DFT results

revTPSS run on SrGa2S4 (Fddd) finished: formation enthalpy = -1.2 eV per atom
DFT-r2SCAN run on rhombohedral Bi2Te3 (R-3m) finished: formation enthalpy = -0.3 eV per atom; vs expt.: formation enthalpy = -77.4 kJ/mol (298 K)
RPBE run on Pd2In3 (P-3m1) finished: formation enthalpy = -0.4 eV per atom; vs expt.: formation enthalpy = -285 kJ/mol (at 300 K, by direct drop calorimetry)
PBE0 run on YTe3 (Cmcm) finished: formation enthalpy = -1.1 eV per atom
DFT-HSE06 run on KTiO(AsO4) (Pna21) finished: formation enthalpy = -2.2 eV per atom
B3LYP run on HgF (I4/mmm) finished: formation enthalpy = -1.2 eV per atom; vs expt.: formation enthalpy = -485 kJ/mol for Hg2F2 (298 K)
LAK run on half-Heusler LiZnN finished: formation enthalpy = -0.3 eV per atom; vs expt.: formation enthalpy = -137 kJ/mol (powder, high-temperature oxide melt drop solution calorimetry)
PET-MAD (a learned potential that was trained on r2SCAN), at its own relaxed structure and not DFT's run on C15 ScAl2 finished: formation enthalpy = -0.5 eV per atom; vs expt.: formation enthalpy = -141.6 kJ/mol (reaction calorimetry)
r2SCAN+rVV10 run on tremolite Ca2Mg5Si8O22(OH)2 finished: formation enthalpy = -3.0 eV per atom; vs expt.: formation enthalpy = -12302 kJ/mol (tremolite, 298 K, mostly phase equilibria)
HSE06+D3 run on BaTi4O9 (Pmmn) finished: formation enthalpy = -3.3 eV per atom
OFR2 run on Tl2TeBr6 (P4/mnc) finished: formation enthalpy = -0.6 eV per atom
RPA run on L21 Cu2MnIn, structure from r2SCAN relaxation (remark: from α-Mn and fcc In) finished: formation enthalpy = -0.1 eV per atom